First-principles data

## Au2Zr [I4/mmm]
HSE06 results
spin moment of Zr: 0.17 μB

## C15 ZrZn2 [Fd-3m]
LAK results
spin moment of Zr: 0.76 μB

## L12 AlZr3
r2SCAN+rVV10 results
spin moment of Zr: 0.00 μB

## CoZr2 [I4/mcm]
RPBE results
spin moment of Zr: 0.00 μB
spin moment of Co: 0.00 μB

## AuBe5-type ZrNi5 [F-43m]
BLYP results
spin moment of Zr: 0.02 μB
spin moment of Ni: 0.29 μB

## C15 ZrFe2 [Fd-3m]
B3LYP results
spin moment of Zr: 0.86 μB
spin moment of Fe: 2.85 μB
measured: ordered moment = -0.32 μB (single crystal, for Zr, 4.2 K, polarized and unpolarized neutron diffraction), ordered moment = 1.56 μB (MgCu2 type, for Fe)

## cubic Laves phase Co2Zr
HSEsol results
spin moment of Zr: 0.38 μB
spin moment of Co: 2.00 μB

## zirconium(III) chloride (ZrCl3) [P6_3/mcm]
r2SCANh results
spin moment of Zr: 0.26 μB

## B2 zirconium cobalt
HSE06 results
spin moment of Zr: 0.38 μB
spin moment of Co: 1.81 μB